Formula & Symmetry & Case & experiment & Method & Remark & Mean atomic volume [Å^3/atom] \\
\hline
Ba2BiSbO6 & R-3 & +1.6% biaxial strain in the (10-10) plane & unstrained Ba2BiSbO6 (R-3): volume 15.66 Å³/atom (diffraction) & GGA-PBEsol & - & 15.7 \\
HfZrCN & Cm & - & - & SevenNet-l3i5 (machine-learned potential) & - & 12.4 \\
MnNbAs$_{2}$ & P$\bar{3}$m1 & ε$_{biax}$ = +2% in the (0001) plane & - & GGA-PBE & doubtful: it relaxed to a cell whose proportions differ from the given one's by over 8% & 18.0 \\
GeSiS$_{4}$ & I$\bar{4}$ & -1.5% uniaxial deformation along [001] & - & PBE+D3 & - & 23.1 \\
ZnPtO$_{3}$ & Cmcm & - & - & SevenNet-l3i5 (machine-learned potential) & - & 10.8 \\
rhombohedral BaTiO3 & R3m & at 5 GPa & BaTiO3 (R3m) at ambient pressure: volume 12.83 Å³/atom (diffraction) & PET-OMAD-S (machine-learned potential) & - & 12.3 \\
half-Heusler MgCuSb & F-43m & -1.5% biaxial strain in the (001) plane & unstrained MgCuSb (F-43m): volume 19.55 Å³/atom (diffraction) & PET-MAD-S 1.6 (machine-learned potential) & - & 19.3 \\
Sr$_{2}$ZrSnO$_{6}$ & P4/mmm & - & - & optB88-vdW+U & - & 14.1 \\